First-principles data

LuHfTaO6 (P-6) | HSE06 hybrid DFT | computed direct band gap 3.97 eV
monoclinic MnHfB2O6 (C2, No. 5) | r2SCAN+U | magnetic moment 0.00 Bohr magnetons per atom
hexagonal TaSCl (P6_3mc, No. 186) | r2SCAN+rVV10 | density ρ 7.17 g/cm^3 | cohesive energy of the solid 5.62 eV per atom
cubic NiAcO3 (Pm-3m, No. 221) | PBEsol+Gutzwiller | mass enhancement in the Gutzwiller approximation 1.22 | Sommerfeld constant per mole of formula units from the Gutzwiller method 3.9 mJ/(mol K²) | single-axis root-mean-square local moment of the most magnetic atom in the Gutzwiller approximation 1.21 μB
orthorhombic CrAgCsTe2 (Cccm, No. 66) | r2SCAN meta-GGA | highest magnetic moment on any atom 3.61 μB | J_s 0.00 T | energetic preference for ferromagnetism over the lowest-lying alternative ordering -18 meV per magnetic atom
orthorhombic WBrCl2 (Cmcm, No. 63) | r2SCAN+U+rVV10 | density ρ 5.18 g/cm^3 | E_compound − E_competing phases 27 meV atom⁻¹
rhombohedral RbCsO (R3m, No. 160) | HSE06 hybrid DFT | computed energy band gap 1.50 eV
ZrMnP (Pnma) | r2SCAN meta-GGA (remark: the magnetic order is undecided) | highest magnetic moment on any atom 2.49 μB | J_s 0.55 T | absolute DOS spin polarization at E_F 29 % | energetic preference for ferromagnetism over the lowest-lying alternative ordering 3 meV per magnetic atom [measured: net moment 0.633 μB/atom (at 50 K, by magnetometry, on a single crystal)]
orthorhombic MnBe2O3 (Cmc2_1, No. 36) | r2SCAN+U | energetic preference for ferromagnetism over the lowest-lying alternative ordering -57 meV per magnetic atom
orthorhombic TaNiTe2 (Pmna, No. 53) | r2SCAN+rVV10 | magnetic moment 0.00 Bohr magnetons per atom
tetragonal Pt2SBr2 (I-4m2, No. 119) | HSE06+D3 | highest magnetic moment on any atom 0.20 μB | J_s 0.10 T
tetragonal MgBiO2Cl (P4mm, No. 99) | r2SCAN+rVV10 | mean atomic volume 17.8 Å^3/atom
hexagonal cesium trichlorovanadate(II) (P6_3/mmc, No. 194) | r2SCAN+U | density ρ 3.44 g/cm^3
rhombohedral lutetium sesquitelluride (R-3c, No. 167) | HSE06 hybrid DFT | computed direct band gap 2.00 eV
cubic Cr4PdCuS8 (F-43m, No. 216) | r2SCAN meta-GGA | formation energy from the elements -0.84 eV per atom
monoclinic Co2Fe5Mn2Th3 (C2/m, No. 12) | r2SCAN meta-GGA | computed energy band gap 0.00 eV
hexagonal Zr4AsTe3 (P-6m2, No. 187) | PET-OMat | thermal pressure coefficient at 300 K from a machine-learning potential 2.50 MPa/K
LiCu3Ru2O6 (C2/m) | r2SCAN linear response | magnon band width W_mag (linear-response method) 237 meV | Weiss temperature from linear-response exchange parameters 364 K | spin-wave velocity (linear response) 5.1 km s⁻¹
hexagonal NbTa2CuSe6 (P6_322, No. 182), spin polarization neglected | r2SCAN+rVV10 | density ρ 8.23 g/cm^3 | cohesive energy of the solid 5.23 eV per atom | density of states at the Fermi level 0.57 per eV per atom
ErSF (P4/nmm) | DFT (PBE) | bulk elastic modulus 110 GPa
tetragonal ReKCl6 (P4_2/m, No. 84) | DFT (PBE) | formation energy from the elements -0.99 eV per atom
orthorhombic Os4CeLaB4 (F222, No. 22) | DFT (PBE) | formation energy from the elements -0.45 eV per atom
rhombohedral InNaTe2 (R-3m, No. 166) | DFT (PBE) | formation energy from the elements -0.53 eV per atom
tetragonal SnInCsTe4 (I-4, No. 82) | r2SCAN+rVV10 | magnetic moment 0.00 Bohr magnetons per atom
monoclinic Li3RbSiO4 (P2, No. 3) | r2SCAN meta-GGA | density ρ 2.47 g/cm^3 | E_compound − E_competing phases 106 meV atom⁻¹ | cohesive energy of the solid 4.76 eV per atom
cubic potassium borofluoride (F-43m, No. 216) | HSE06 hybrid DFT | formation energy from the elements -3.12 eV per atom [measured: KBF4 (Pnma): formation enthalpy -1887 kJ/mol (single crystal, 298 K, reaction calorimetry)]
monoclinic FeBiSr2O6 (P2_1/c, No. 14) | r2SCAN meta-GGA | highest magnetic moment on any atom 3.77 μB | J_s 0.00 T | energetic preference for ferromagnetism over the lowest-lying alternative ordering -133 meV per magnetic atom
orthorhombic WTa4B5 (Cmcm, No. 63) | DFT (PBE) | formation energy from the elements -0.74 eV per atom
rhombohedral KYbC2O6 (R-3, No. 148) | DFT (PBEsol) | f → unoccupied band transition energy within Hubbard-I 8.1 eV
monoclinic Cs3N3Te (Cm, No. 8) | r2SCAN meta-GGA (remark: the crystal is unstable) | energy liberated on incorporation of O2 5.37 eV per molecule
trigonal ZnMgSrN2 (P3m1, No. 156) | r2SCAN meta-GGA | density ρ 4.93 g/cm^3 | E_compound − E_competing phases 18 meV atom⁻¹ | cohesive energy of the solid 3.59 eV per atom
FeVO3 (R32) | r2SCAN+U | computed energy band gap 0.30 eV